a CoPtOSe(11$\bar{2}$0) slab (space group R3m, #160) (7.7 Å thick film) was studied in PBE, where its near-Fermi-level density of states (DOS, window half-width ≈ 0.2 eV) equals 0.713 states/eV per atom.
an AlInO$_{3}$(001) slab (space group C2/m, #12) (11.7 Å thick film) was studied in PBE+D3(BJ), where its VBM depth below vacuum equals 6.32 eV.
Within PBEsol, rammelsbergite (NiAs2) (space group Pnnm) is found to have an atomic volume of 16.0 Å3/atom. Experiment gives it a volume of 16.29 Å³/atom (diffraction).
Within r²SCAN0, PbGeO$_{4}$ (space group Cmmm, #65) (remark: doubtful: the step to a band edge, which was taken from another method's bands, may not hold here) is found to have a theoretical largest E$_{g}$ near the Fermi energy of 0.969 eV and a theoretical E$_{gap}$ (HOMO-LUMO) of 0.969 eV.
Within PET-OMat-S (machine-learned potential), Si$_\text{Ti}$[0] (site 2 of 3) in Ti$_{3}$NbSi$_{4}$ (space group Pmmm, #47) (32-atom supercell, elemental reference states) is found to have a formation energy of 1.46 eV.
Within SevenNet-l3i5 (machine-learned potential), Ir$_{2}$MoNbSi$_{2}$ (space group Pmc2$_{1}$, #26) is found to have an atomic volume of 14.8 Å3/atom.
Within r²SCAN, a MoWGeSi$_{3}$(010) slab (space group Amm2, #38) (6.9 Å thick film) is found to have a near-Fermi-level density of states (DOS, window half-width ≈ 0.2 eV) of 0.597 states/eV per atom.
Within PET-MAD-S 1.6 (machine-learned potential), Ga$_{5}$P$_{3}$NAs (space group Cm, #8) is found to have an atomic volume of 18.6 Å3/atom.